Simulation summary

* YGa3N4 (Pm-3m): r2SCAN average volume per atom 11.1 Å^3/atom
* NdMnO3 (Pnma): PBE+U average volume per atom 12.4 Å^3/atom; vs measured: volume = 11.90 Å³/atom (diffraction)
* selenium (P3_121, trigonal): r²SCAN+D3(BJ)-ATM (remark: doubtful: it relaxed to a cell whose proportions differ from the given one's by over 8%) average volume per atom 27.5 Å^3/atom; vs measured: volume = 27.26 Å³/atom (diffraction)
* LuYO3 (P3m1): PBE average volume per atom 13.1 Å^3/atom
* TaSiC2 (P6_3mc, hexagonal), at 3 gigapascals: PBE average volume per atom 12.2 Å^3/atom
* Sc2InAlN4 (scandium indium aluminum nitride) (R-3m, rhombohedral), R-3m ordered phase, 40% dissimilar pairs: PBEsol average volume per atom 10.8 Å^3/atom
* NaCl-type lithium hydride, -3% uniaxial deformation along [110]: MACE-MPA-0 (machine-learned potential) average volume per atom 7.8 Å^3/atom; vs measured: unstrained LiH (Fm-3m): volume = 8.45 Å³/atom (diffraction)
* BaPbSn2O6 (Amm2), -1.5% biaxial strain in the (100) plane: r2SCAN average volume per atom 13.7 Å^3/atom
* ZrNb3C2N2 (P-3m1), P-3m1 order with 25% unlike pairs: SevenNet-l3i5 (machine-learned potential) average volume per atom 11.5 Å^3/atom
* MgHfTa2 intermetallic (Pmm2, orthorhombic), at 8 gigapascals: PBEsol average volume per atom 18.1 Å^3/atom
* NaTl-type LiCd: PET-MAD-S 1.6 (machine-learned potential) average volume per atom 18.5 Å^3/atom
* MgSnO2 (magnesium tin oxide) (P4mm, tetragonal), at 4 gigapascals: r²SCAN+D3(BJ) average volume per atom 15.3 Å^3/atom